Zn5S3SeTe in Imm2, no. 44; r2SCAN; mean atomic volume 21.8 Å^3/atom
AlIn3O6 in R3, no. 146; MACE-MPA-0 (machine-learned potential); mean atomic volume 11.9 Å^3/atom
SnO2 in P3221, no. 154; MACE-MPA-0 (machine-learned potential); mean atomic volume 19.4 Å^3/atom [experimental value: SnO2 (P42/mnm): volume = 11.97 Å³/atom (diffraction)]
Tl4InGa3Se8 in P-42m, no. 111; r2SCAN; mean atomic volume 27.3 Å^3/atom
corundum-type Ga2O3; MACE-MPA-0+D3(BJ) (machine-learned potential); mean atomic volume 9.8 Å^3/atom [experimental value: Ga2O3 (C2/m): volume = 10.44 Å³/atom (273 K, diffraction)]
In2PAs in P-4m2, no. 115; SevenNet-0 (machine-learned potential); mean atomic volume 27.7 Å^3/atom
Cd3ZnTeSe3 in Amm2; AM05; mean atomic volume 28.1 Å^3/atom
A-type La2O3; PBE+D3; mean atomic volume 16.2 Å^3/atom [experimental value: La2O3 (Ia-3): volume = 18.62 Å³/atom (diffraction)]